Computed values

Rb₂TeO₃ [P321]
functional: DFT-PBEsol
V/N: 22.6 Å3/atom
lab value: Rb2TeO3 (C2/m): volume = 22.73 Å³/atom (diffraction)

kesterite Cu2ZnSnSe4 [I-4], +1% biaxial strain in the (100) plane, other dimensions held
functional: DFT-r2SCAN
avg. NN distance rNN: 2.457 Å
d_min(Sn–first shell): 2.597 Å
longest Sn–neighbour distance in the first coordination sphere: 2.597 Å

Ga₂PSb [R3m], ε_biax = +1.2% in the (0001) plane
functional: DFT (LDA)
energy difference ΔE with respect to the unstrained lattice: 3.111 meV/atom
direction-averaged in-plane stress σip (positive for tension): 1.692 GPa

Ti₂ZrC [C2/m]
functional: DFT-HSE06
V/N: 15.5 Å3/atom